Computed values

HSEsol gives a two-dimensional (2D) nanosheet of NiO₂ in P6₃mc (1-layer) a theoretical energy gap of 3.1 eV.
rev-vdW-DF2 predicts that Br₂ICl in C2/m has an atomic volume of 32 Å^3/atom.
PBEsol predicts that PrTeCl in P4/nmm has an a-axis length of 4.399 angstrom and a c-axis length of 8.119 angstrom.
WC predicts that the (100) surface of Mg2Sn5 in P4/mbm (5.2 Å film) (remark: doubtful: it includes the strain energy of another functional's geometry) has an E_surf of 0.6 J/m².
HSE06 predicts that Na₈Mo₂N₄SO₃ in P1 has an enthalpy of formation of -1.0 eV per atom.
rVV10 gives Y2O2BrI in P4mm an enthalpy of formation of -3.1 eV per atom.
HSE06+D3(BJ) predicts that Li substituting for Sn (site 1 of 7) in CdSn7O8 in P4mm (1 in 14) has a substitutional energy of -1.0 eV.
SCAN+rVV10 gives BaSr₂Sc₂O₆ in I4/mmm a me* of 1.05 m₀.
LDA gives a (001)-oriented Ag₄SnSe₅ surface in I4/m (5.5 Å slab) (remark: doubtful: it includes the strain energy of another functional's geometry) an E_surf of 0.5 J/m².
HISS gives Bi substituting for Ti in Ti6O in C2/m (1 in 24) a DOS within ~0.4 eV of EF of 0.582 states/eV per atom.
PBEsol predicts that substitutional Te on the S site (Te_{S}) in Zr₂S in P-3m1 (1 of 9 replaced) has a substitutional energy of 3.3 eV.
r2SCAN predicts that CaPbTeS in P4/mmm has an isotropic shear modulus μ (Hill approximation) of 27.70 GPa, a polycrystalline Young's modulus (Hill) of 69.53 GPa, an elastic constant C11 of 84.28 GPa, an elastic constant C12 of 41.67 GPa, an elastic constant C13 of 14.47 GPa and an elastic constant C33 of 116.1 GPa.
PET-MAD-S 1.6 (machine-learned potential) gives a neutral Pd-site vacancy (V_{Pd}) (10-fold site) in Ca₂Pd₆Ge₃ in P31m (33-atom cell, μi = μi(pure element)) a defect formation enthalpy ΔHf of 1.3 eV.
HSE06 predicts that PdPt11Te6 in P1 (far pair) (remark: doubtful: it includes the strain energy of another functional's geometry) has a binding energy Eb of the defect pair (negative for attraction) of -0.005 eV.
PBEsol gives a neutral Se vacancy (site 2 of 3) in Y6AsSe5 in C2/m (36-atom cell, from the pure elements) a defect formation enthalpy ΔHf of 4.0 eV.
r2SCAN+SOC predicts that a (101)-oriented Sc₂ZrGa₂ surface in P4/mbm (12.3 Å slab) has a theoretical energy gap of 0.0 eV.
HSE06 gives the (010) surface of LaTaN2O in Pbcm (8.4 Å film) a theoretical direct gap Eg,dir of 2.909 eV. In the lab, bulk LaTaN2O (alloy, Imma) shows a band gap of 2.0 eV (optical measurement).
PET-OMat-S (machine-learned potential) gives substitutional Sb on the Sn site (Sb_{Sn}) in Pb₅Sn₂Se₇ in P-1 (1 of 4 replaced) a substitutional energy of 0.7 eV.
r2SCAN predicts that Cd3Zn2S3Te2 in I-4m2 has a theoretical direct gap Eg,dir of 1.037 eV.
r2SCAN+D3(BJ) gives S substituting for N (site 1 of 2) in CoN2O2I in Pnma (1 in 16) a total spin moment per cell of 1 Bohr magnetons and a largest local spin magnetic moment μ_spin of 0.162 Bohr magnetons.
r2SCAN gives the (100) surface of Cs4TeHI in I4mm (14.1 Å film) an E_vac − E_CBM of 1.2 eV.
PBEsol+D3(BJ) gives a neutral H vacancy (next to 1 S) in Cs2H2SSe in P1 (36-atom cell) (remark: doubtful: differences from other cells or methods may come from unequal k-meshes, smearings or other settings) a largest local spin magnetic moment μ_spin of 0.466 Bohr magnetons.
r2SCAN gives Fe substituting for Zr (12-fold site) in Zr5Te4 in I4/m (1 in 15) a substitutional energy of 1.3 eV.
AM05 gives Pd₂AuZn in P4/mmm a DOS within ~0.4 eV of EF of 0.278 states/eV per atom.